Calculated properties

Rb2Hg3F9 in Cmmm by r2SCAN => magnetic moment per atom 0.00 Bohr magnetons per atom
Hg4NaF5 in I4/mmm, No. 139 by r2SCAN => cell volume per atom 16.9 Å³ per atom
SrPt2Si2 in P4/nmm, no spin by r2SCAN => rigidity modulus 42 GPa, modulus of elasticity 114 GPa
NaKO in P4/nmm, No. 129 by r2SCAN => calculated minimum vertical gap between the valence and conduction bands 2.71 eV
BaLiCl3 in R-3c, No. 167 by PBE0 => calculated minimum vertical gap between the valence and conduction bands 7.13 eV, calculated density 3.47 g/cm³
InSb in P4/nmm, No. 129 by r2SCAN => cell volume per atom 30.0 Å³ per atom; vs experiment: InSb (F-43m): volume = 33.85 Å³/atom (diffraction)
Mn5Li6O12 in P-31m, No. 162 by r²SCAN+U => E_f -2.06 eV atom⁻¹
MoK2O4 in C2/m, No. 12 by PBE => cell volume per atom 19.1 Å³ per atom; vs experiment: volume = 18.21 Å³/atom (diffraction)
Ni2O3 in Pbcn, No. 60 by r²SCAN+U => calculated density 6.21 g/cm³, density of states at the Fermi level 0.272 per eV per atom; vs experiment: Ni2O3 (phase not stated): density = 4.83 g/cm³
CrCoSi in P3m1 by PBEsol => cell volume per atom 10.8 Å³ per atom
Re2GaAlGe2 in P4/nmm by r2SCAN => K0 206 GPa
CoCuO2 in P6_3/mmc, No. 194, spin-paired calculation by r²SCAN+U => calculated density 6.54 g/cm³
InY3B in Pm-3m, No. 221 by r2SCAN => E_f -0.40 eV atom⁻¹
WFeMn2O6 in P1, No. 1 by r²SCAN+U => magnetic moment per atom 0.40 Bohr magnetons per atom
Cu2Rb3Cl7 in Ccce, No. 68 by HSE06 => calculated energy band gap 2.68 eV
CrSrSi2O6 in P-1, No. 2 by r²SCAN+rVV10 => cell volume per atom 13.3 Å³ per atom
POIBr2 in P-1, No. 2 by rev-vdW-DF2 => magnetic moment per atom 0.00 Bohr magnetons per atom
MnCrWO6 in P42nm by r²SCAN+U => E_f -2.19 eV atom⁻¹
cryolite-type Na3YBr6 in P21/c by PBE => cell volume per atom 31.0 Å³ per atom
K2Mn5Cl12 in C2/m by r²SCAN+U+rVV10 => cell volume per atom 24.0 Å³ per atom
RuLaGe in P4/nmm, No. 129 by r²SCAN+rVV10 => cell volume per atom 21.8 Å³ per atom
beta-Ca by r2SCAN => smallest principal plasma frequency 4.79 eV, max. eigenvalue of the ωp tensor 4.79 eV, rms Fermi velocity 4.96 10⁵ m/s, resistivity–mean free path product 11.2 10⁻¹⁶ Ω m², product of bulk resistivity and mean free path along the most favourable axis 11.2 10⁻¹⁶ Ω m², ρ0λ along the worst transport axis 11.2 10⁻¹⁶ Ω m²
Bi3Sr2 in I4/mmm, No. 139 by r2SCAN => E_f -0.72 eV atom⁻¹
KBa2GaSe4 in I-42m by HSE06 => calculated minimum vertical gap between the valence and conduction bands 2.92 eV